crystal; symmetry; method; remark; result; observed
orthorhombic Tl₂Cu₂SnS₄; No. 72; HSEsol; -; "a 5.282 Å; lattice parameter b 11.288 Å; c lattice constant 13.392 Å"; a = 5.379, b = 11.268, c = 13.413 Å (175 K, diffraction, on the paper's own axes)
tetragonal dysprosium vanadate; No. 141; HSEsol; -; "a 7.064 Å; c lattice constant 6.206 Å"; a = 7.12, c = 6.29 Å (powder XRD)
orthorhombic Ca₁₀Ge₁₆B₆O₅₁; No. 32; RPBE; -; "a 15.462 Å; lattice parameter b 26.988 Å; c lattice constant 4.829 Å"; -
tetragonal TmAu₂; No. 139; rVV10; -; "a 3.729 Å; c lattice constant 9.082 Å"; a = 3.648, c = 8.9 Å (MoSi2 type)
tetragonal BaO2; I4/mmm; DFT-PBE; -; "a 3.836 Å; c lattice constant 6.923 Å"; a = 5.384 Å (CaC2 type, larger face-centred tetragonal cell)
fcc Ca; Fm-3m; r2SCANh; -; a 5.589 Å; a = 5.588 Å (ccp, 298 K, average of several determinations)
Na; Im-3m; r2SCANh; -; a 4.224 Å; a = 4.291 Å (bcc, 293 K)
tetragonal barium molybdate; -; rVV10; -; "a 5.631 Å; c lattice constant 12.801 Å"; a = 5.584, c = 12.822 Å (scheelite, tetragonal, 300 K, powder XRD)
tetragonal NdAlGe; No. 109; DFT-HSE06; -; "a 4.259 Å; c lattice constant 14.647 Å"; a = 4.231, c = 14.636 Å (tetragonal LaPtSi type, 173 K, single crystal x-ray diffraction)
jalpaite (Ag₃CuS₂); -; revPBE+D3; -; "a 8.028 Å; c lattice constant 12.517 Å"; a = 8.648 Å (jalpaite, tetragonal I4_1/amd)
hexagonal YbAgGe; No. 189; DFT-HSE06; -; "a 7.113 Å; c lattice constant 4.437 Å"; a = 7.052, c = 4.139 Å (diffraction)
D019 Mg₀.₇₅Cd₀.₂₅; -; revPBE+D3; -; "a 6.164 Å; c lattice constant 4.904 Å"; a = 6.31 Å (hP8)
tetragonal ruthenium dioxide; No. 136; optB86b-vdW; -; "a 4.490 Å; c lattice constant 3.116 Å"; a = 4.51, c = 3.11 Å (tetragonal)
cubic LaOs₄Sb₁₂; No. 204; AM05; -; a 9.297 Å; a = 9.308 Å
chalcopyrite zinc germanium arsenide; No. 122; SCAN; -; "a 5.658 Å; c lattice constant 11.187 Å"; a = 5.67 Å (chalcopyrite, X-ray diffraction)
orthorhombic OsB2; Pmmn; PBE0; -; "a 2.853 Å; lattice parameter b 4.668 Å; c lattice constant 4.071 Å"; a = 2.873 Å (powder XRD, on the paper's own axes)
orthorhombic PbVO₂(SeO₃)F; No. 61; DFT-r2SCAN; -; "a 8.163 Å; lattice parameter b 12.968 Å"; a = 8.147, b = 13.026, c = 9.812 Å (293 K, diffraction, on the paper's own axes)
alpha-zirconium tungstate; -; revPBE+D3; D3 may have made this false; a 9.255 Å; a = 9.158 Å (cubic)
YCl3; C2/m; BLYP; it relaxed far from the starting structure; "a 7.117 Å; lattice parameter b 12.328 Å; c lattice constant 11.056 Å; angle β between lattice vectors a and c 103.11 °"; a = 6.92, b = 11.94, c = 6.44 Å (diffraction, on the paper's own axes)
zinc blende boron antimonide; -; revPBE; -; a 5.300 Å; -
hexagonal Sc₂Al; No. 194; DFT-HSE06; -; "a 4.893 Å; c lattice constant 6.175 Å"; a = 4.888, c = 6.166 Å (Ni2In type, powder, X-ray diffraction)
half-Heusler HfCoSb; No. 216; r2SCAN+D3; -; a 6.001 Å; a = 6.038 Å
B20 PtAl; -; MS2; -; a 4.862 Å; a = 4.863 Å (FeSi type, powder XRD with LaB6 standard)
orthorhombic sodium manganese trifluoride; No. 62; BLYP; -; "a 5.836 Å; lattice parameter b 8.160 Å; c lattice constant 5.636 Å"; a = 5.747, b = 8.004, c = 5.548 Å (diffraction, on the paper's own axes)